DFT results

According to r²SCAN+rVV10, PbAt2 (space group P63mc) has a calculated minimum direct band gap of 1.855 eV.
According to hybrid DFT (HSE06), Cs2GeBr3Cl2I (space group Cm) has a calculated minimum direct band gap of 1.503 eV and a mh* (harmonic average over directions) of 0.855 m_e.
At the hybrid DFT (HSE06) level, K6Na6BiAs3 (space group Cm) shows a calculated minimum direct band gap of 0.502 eV.
At the DFT (PBEsol) level, Li2PbF6 (space group R3) shows a calculated minimum direct band gap of 3.435 eV.
At the hybrid DFT (HSE06) level, MgSn3C4N8 (space group R-3m) (on the lattice of MgZn3C4N8) (remark: doubtful) shows a calculated minimum direct band gap of 1.126 eV.
At the HSE06+D3(BJ) level, C8H18As2O4 (space group C2/m) shows a calculated minimum direct band gap of 5.623 eV.
At the HSE06+D3 level, Ti3PtS8 (space group R-3m) (+3% biaxial strain in the (0001) plane) shows a calculated minimum direct band gap of 1.099 eV, an energy difference ΔE with respect to the unstrained lattice of 14.99 meV atom⁻¹ and an avg. in-plane stress (+ = tension) of 4.128 GPa.
At the GLLB-SC level, SbS2 (space group C2/m) shows a calculated minimum direct band gap of 2.347 eV.
According to hybrid DFT (HSE06), Sn2HfF8 (space group C2/m) (+1.5% biaxial strain in the (001) plane) has a calculated minimum direct band gap of 5.248 eV.
At the DD-r²SCANH level, SrCa5Te6 (space group C2/m) shows a calculated minimum direct band gap of 3.490 eV.
According to HLE16, LiH4PCO3 (space group P21/c) (+1.2% uniaxial strain along [010]) has a calculated minimum direct band gap of 7.980 eV.
According to hybrid DFT (HSE06), Cd4STe3 (space group R3m) (on the lattice of Hg4STe3) has a calculated minimum direct band gap of 1.080 eV.
According to r²SCANh, Cd2Zn3Se3Te2 (space group R3m) has a calculated minimum direct band gap of 0.914 eV.
According to r²SCAN+rVV10, C20H10N2 (space group P-1) (at 2 GPa) has a calculated minimum direct band gap of 0.824 eV.
At the N12 level, Cd6Zn2Se5Te3 (space group P3m1) (+2.25% shear strain between [0001] and [1-100]) (remark: doubtful: the gap is so narrow that the bands may be crossed or inverted) shows a calculated minimum direct band gap of 0.056 eV.
According to hybrid DFT (HSE06), ZnTe (space group P42/mnm) (+3% shear strain between [110] and [001]) has a calculated minimum direct band gap of 2.209 eV, a median optical excitation energy of 5.358 eV, an energy difference ΔE with respect to the unstrained lattice of 1.602 meV atom⁻¹ and a shearing stress (τ) of 0.561 GPa. As measured, unstrained ZnTe (cubic, F-43m) has a band gap of 2.2 eV (298 K).
According to DFT (PBEsol), monoclinic Cu2SiS3 (-1.5% biaxial strain in the (001) plane) has a calculated minimum direct band gap of 1.176 eV. Measurements on unstrained Cu2SiS3 (Cc) find a band gap of 2.56 eV (powder).
According to DD-RSH-CAM, NaNbO3 (space group P4mm) has a calculated minimum direct band gap of 5.074 eV. Experimentally, NaNbO3 (Pbcm) has a smallest direct gap of 4.45 eV (295 K, spectroscopic ellipsometry).
According to hybrid DFT (HSE06), CsBrF6 (space group R-3m) (+3% uniaxial strain along [0001]) has a calculated minimum direct band gap of 5.301 eV, an energy difference ΔE with respect to the unstrained lattice of 0.299 meV atom⁻¹ and a uniaxial tensile stress (negative in compression) of 0.309 GPa.
At the SCAN0 level, Ca4Sn3O10 (space group I4/mmm) shows a calculated minimum direct band gap of 5.525 eV.
At the DFT-LDA level, InBr (space group Cmcm) (-1.5% biaxial strain in the (010) plane) shows a calculated minimum direct band gap of 0.903 eV. In experiments on unstrained InBr (Cmcm), the smallest direct gap is 2.33 eV (2 K, polarised reflection).
At the M11 level, PbF4 (space group I-43m) (at 2 GPa) shows a calculated minimum direct band gap of 6.590 eV.
According to HSE06+D3, C2H6Zn (space group P21/c) (on the lattice of C2H6Cd) has a calculated minimum direct band gap of 5.535 eV.
At the HSEsol level, BaCu2O2 (space group I41/amd) (+3% biaxial strain in the (110) plane) shows a calculated minimum direct band gap of 2.820 eV.
According to r²SCAN+D3(BJ), C4H2N10O7 (space group Pc) (at 6 GPa) has a calculated minimum direct band gap of 2.359 eV.
According to HSE06+D3(BJ), coronene (C24H12) (at 1 GPa) has a calculated minimum direct band gap of 3.100 eV. When C24H12 (P21/c) is measured, the optical gap is 2.8 eV (film, 100 nm, electron energy-loss spectroscopy).
According to GW (G0W0 from r²SCAN), Ga3Al3Sb2PAs3 (space group Cm) (+1.5% uniaxial strain along [100]) has a calculated minimum direct band gap of 1.875 eV.
According to HSE12s, cubic inverse perovskite Ca3GeO (+3% biaxial strain in the (001) plane) has a calculated minimum direct band gap of 0.241 eV. Experimentally, Ca3GeO (Imma) has an optical gap of 0.8 eV (from a Tauc plot for a direct gap, at room temperature, by diffuse reflectance, on a pressed powder).
According to DFT (r2SCAN), calcite-type FeBO3 (space group R-3c) (-2% uniaxial strain along [0001]) has a calculated minimum direct band gap of 1.708 eV.
According to DFT (r2SCAN), NbSbO5 (space group P4/nmm) has a calculated minimum direct band gap of 2.847 eV.
According to HSEsol, AcCd2BiO6 (space group R3) has a calculated minimum direct band gap of 2.311 eV and a mh* (harmonic average over directions) of 2.635 m_e.
According to DD-PBE0, Pb4Ga4GeS12 (space group P-421c) (+3.6% biaxial strain in the (001) plane) has a calculated minimum direct band gap of 3.438 eV. Experiment gives unstrained Pb4Ga4GeS12 (P-421c) a band gap of 2.35 eV (optical spectrum).